Within rSCAN, LaFe3Si2 (space group P6/mmm) (+1.2% biaxial strain in the (0001) plane) is found to have a net magnetic moment of 0.0 μB per atom.
Within LDA, MoNbCo6 (space group #123) is found to have a density of states within about 0.2 eV of the Fermi level of 1.001 states/eV per atom.
Within PBE, Al2SiO5 (space group C2/c) (remark: doubtful: it includes the strain energy of another functional's geometry) is found to have an energy relative to the P-1 structure of 74.61 meV/atom.
Ti6NbN7 (space group #166) (uniaxial [0001] strain of -2.25%) was studied in PBE, where its calculated band gap equals 0.0 eV.
scandium orthotantalate (space group #36) was studied in PBE (remark: doubtful: it includes the strain energy of another functional's geometry), where its formation energy equals -3.0 eV per atom.
BaSrZrTiO6 (space group #216) (under 5 GPa) was studied in PBEsol, where its lattice constant a equals 8.025 Å, its density equals 5.913 g/cm³, its mean distance to the nearest neighbour equals 2.137 Å and its mean distance from the Zr site to its 6 nearest neighbours equals 2.065 Å.
L12 NbCo3 (-2% (001) biaxial strain) was studied in PBEsol, where its volume equals 11 Å³ per atom.
Within EAM (force field), Au7Ag (space group #47) (uniaxial [001] strain of -0.75%) is found to have a volume of 17 Å³ per atom.
Ni2RuCuAl2 (space group P-4m2) was studied in TPSS, where its density of states within about 0.2 eV of the Fermi level equals 0.820 states/eV per atom.
PbSi2C3 (space group #186) (+1.5% (11-20) biaxial strain) was studied in PBEsol, where its volume equals 13 Å³ per atom.
BaSrHfTiO6 (space group #216) was studied in PW91, where its mean electron effective mass equals 0.64 electron masses.
AlGa3O6 (space group Cm) was studied in PBE, where its lowest optical phonon at the zone centre (negative if imaginary) equals 111.6 cm⁻¹.
diindium trioxide (space group #167) (in the Ti2O3 lattice) was studied in LDA (remark: without LO-TO splitting), where its highest zone-center phonon frequency equals 862 cm⁻¹. Experimentally, unstrained In2O3 (cubic bixbyite, Ia-3) has a highest zone-centre phonon of 636.2 cm⁻¹ (single crystal, 10 K, Raman spectroscopy).
Within SCAN, MgPtO2 (space group #166) (uniaxial [11-20] strain of +3%) is found to have a density of states within about 0.2 eV of the Fermi level of 0.809 states/eV per atom and a mean Fermi velocity of 2.510 10⁵ m/s.
Within PET-OMAD-S (machine-learned potential), Ta2WC3 (space group #12) (uniaxial [010] strain of +2.4%) is found to have an energy relative to the unstrained cell of 6.507 meV/atom and a uniaxial stress, positive in tension of 8.099 GPa.
BiAsSe2Te (space group #160) was studied in LDA, where its formation energy equals -0.1 eV per atom.
SnPtS4 (space group #156) (-0.8% (0001) biaxial strain) was studied in PBE+D3(BJ), where its strain normal to the (0001) plane equals 0.904 %.
Within PBEsol, PbSnSe2 (space group #25) is found to have a volume of 27 Å³ per atom.
Within revPBE, Pt2Cu3Al5 (space group #123) (+0.75% (001) biaxial strain) (remark: doubtful) is found to have a density of states within about 0.2 eV of the Fermi level of 0.316 states/eV per atom.
Within PBEsol, γ-CuTi-type TiAg (remark: without LO-TO splitting) is found to have a highest zone-center phonon frequency of 289 cm⁻¹.
chalcopyrite MgSiAs2 (space group I-42d) was studied in SevenNet-l3i5 (machine-learned potential), where its lowest optical phonon at the zone centre (negative if imaginary) equals 71.66 cm⁻¹.
Al2TaNbO8 (space group #8) was studied in MACE-MPA-0+D3(BJ) (machine-learned potential), where its shear modulus (Hill average) equals 73.60 GPa, its Young's modulus (Hill average) equals 193.3 GPa, its Poisson's ratio (Hill average) equals 0.314, its longitudinal speed of sound in a polycrystal equals 7.197 km/s, its transverse speed of sound in a polycrystal equals 3.751 km/s and its elastic Debye temperature equals 544.9 K.
Sn2PbSi5 (space group Cmm2) (+2% biaxial strain in the (001) plane, other dimensions held) was studied in r2SCAN, where its density of states within about 0.2 eV of the Fermi level equals 0.036 states/eV per atom, its energy relative to the unstrained cell equals 9.164 meV/atom and its mean in-plane stress, positive in tension equals 2.763 GPa.
InAlAsSb (space group #25) (under 2 GPa) was studied in PBEsol, where its calculated band gap equals 0.0 eV.
Within PBE, cubic PbTiO3 (space group Pm-3m) (started as Pmmm) (remark: doubtful: it includes the strain energy of another functional's geometry) is found to have an energy relative to the P4mm structure of 28.50 meV/atom.
Co3PdCu2 (space group P3m1) was studied in PBEsol, where its formation energy equals 0.1 eV per atom.
Within HSE06@PBE, a nanosheet of W2Mo2S5Se3 (+3.6% in-plane uniaxial strain perpendicular to the shortest lattice vector, other dimensions fixed) is found to have a calculated smallest direct gap of 1.891 eV.
Within PBEsol, TlLiI2 (space group #123) is found to have a hole mass (harmonic mean over directions) of 0.488 m_e.
Within LDA, PbZnSe2 (space group #187) (remark: doubtful: the gap is so narrow that the bands may be crossed or inverted) is found to have a calculated smallest direct gap of 0.188 eV.
ordered In0.6Ga0.4P (space group #160) (-4.5% equibiaxial strain in (0001), other strain components zero) was studied in SevenNet-0 (machine-learned potential), where its energy relative to the unstrained cell equals 47.12 meV/atom and its mean in-plane stress, positive in tension equals -7.544 GPa.
Pt2Al3 (space group #164) (-2.4% equibiaxial strain in (0001), other strain components zero) was studied in PBEsol, where its lowest optical phonon at the zone centre (negative if imaginary) equals 123.9 cm⁻¹.
Within PBE, InAgO (space group #123) is found to have a volume of 18 Å³ per atom.